DFT results

GaY3O6 (space group Cmc21), under 2.5 GPa pressure by DFT-r2SCAN -> median optical excitation energy 9.819 eV
AgYBa2O4 (space group P4/mmm), under 20 GPa pressure by DFT-HSE06 -> computed smallest valence-to-conduction band gap at the same k-point 2.626 eV
NiVSi (space group P63/mmc) by rSCAN -> computed energy band gap 0.00 eV
Ta2Mg4O9 (space group P3c1) by MACE-MPA-0 (machine-learned potential) (remark: without LO-TO splitting) -> highest-frequency Γ mode without LO–TO splitting 797 cm⁻¹ [experiment: Ta2Mg4O9 (P-3c1): highest zone-centre phonon 823 cm⁻¹ (powder, 84 K, Raman scattering)]
FeCr3 (space group P63/mmc) by DFT-HSE06 (remark: doubtful: it relaxed to a cell whose proportions differ from the given one's by over 8%) -> computed energy band gap 0.00 eV
HfZr2C2 (space group Immm) by DFT-PBEsol -> heat of formation -0.79 eV/atom
C22H14N2 (space group P21/c) by DFT (LDA) (remark: doubtful) -> hole eff. mass (directional harmonic avg.) 2.656 m_0
C2H6N4Se2 (space group P21/c), +1.5% biaxial strain in the (001) plane, other dimensions held by r²SCAN+D3(BJ) -> average nearest-neighbor distance 1.184 Å, smallest first-neighbour distance of carbon 1.314 Å, distance from C to its farthest first-shell neighbor 1.485 Å
Zn3Hg3Se4Te2 (space group P3m1), uniaxial strain ε = -4.5% along [0001] by DFT-r2SCAN -> V/N 27.5 Å3/atom
ordered ScSb0.5As0.25P0.25 (space group P-3m1) by SevenNet-0 (machine-learned potential) -> lowest zone-center optical phonon frequency (negative if imaginary) 56.12 cm⁻¹
LaFe3Ge2 (space group P63/mmc), no spin by DFT-r2SCAN -> V/N 16.1 Å3/atom
NiTe2 (space group P63/mmc) by DFT-HSE06 -> density of states N(E) averaged over approximately E_F ± 0.2 eV 0.420 states/eV per atom